Formula & Space group & Method & Remark & Result & measured \\
\hline
ZnS (zinc sulfide) & P6_222 & r2SCAN+D3 & - & wavenumber of the most intense Raman band in the region above 50 cm⁻¹ 341 cm-1; dS/dΩ of the strongest Raman line with ω > 50 cm⁻¹ 139.2 10⁻⁹ per cm and steradian; Raman efficiency summed over all non-longitudinal modes above 50 cm⁻¹ 258.7 10⁻⁹ per cm and steradian; integrated intensity of the strongest Raman mode normalized to the total spectral area 54 %; highest Γ-point phonon frequency without LO–TO splitting 341 cm-1 & ZnS (F-43m): highest zone-centre phonon = 277.5 cm⁻¹ (16 K, Raman scattering) \\
Hg3V2O8 (mercury vanadium oxide) & Cmce & DFT (r2SCAN) & with a line 93% as strong at 884 cm⁻¹ & wavenumber of the most intense Raman band in the region above 50 cm⁻¹ 344 cm-1 & - \\
HfV2O7 & Pa-3 & DFT (r2SCAN) & - & wavenumber of the most intense Raman band in the region above 50 cm⁻¹ 818 cm-1; dS/dΩ of the strongest Raman line with ω > 50 cm⁻¹ 693.9 10⁻⁹ per cm and steradian; Raman efficiency summed over all non-longitudinal modes above 50 cm⁻¹ 1557.5 10⁻⁹ per cm and steradian; integrated intensity of the strongest Raman mode normalized to the total spectral area 45 %; highest Γ-point phonon frequency without LO–TO splitting 1055 cm-1 & - \\
AlS (aluminum sulfide) & R3m & DFT (r2SCAN) & - & wavenumber of the most intense Raman band in the region above 50 cm⁻¹ 201 cm-1; dS/dΩ of the strongest Raman line with ω > 50 cm⁻¹ 1217.9 10⁻⁹ per cm and steradian; Raman efficiency summed over all non-longitudinal modes above 50 cm⁻¹ 1551.1 10⁻⁹ per cm and steradian; integrated intensity of the strongest Raman mode normalized to the total spectral area 79 %; highest Γ-point phonon frequency without LO–TO splitting 500 cm-1 & - \\
B1 Cs1 Li2 S3 & Pnma & r2SCAN+D3 & with a line 71% as strong at 62 cm⁻¹ & wavenumber of the most intense Raman band in the region above 50 cm⁻¹ 56 cm-1 & - \\
orthorhombic BaCl2 & - & optB86b-vdW & - & wavenumber of the most intense Raman band in the region above 50 cm⁻¹ 186 cm-1; highest Γ-point phonon frequency without LO–TO splitting 207 cm-1 & - \\
BaMg2Bi2 & P-3m1 & r2SCAN+rVV10 & with a line 78% as strong at 208 cm⁻¹ & wavenumber of the most intense Raman band in the region above 50 cm⁻¹ 54 cm-1 & - \\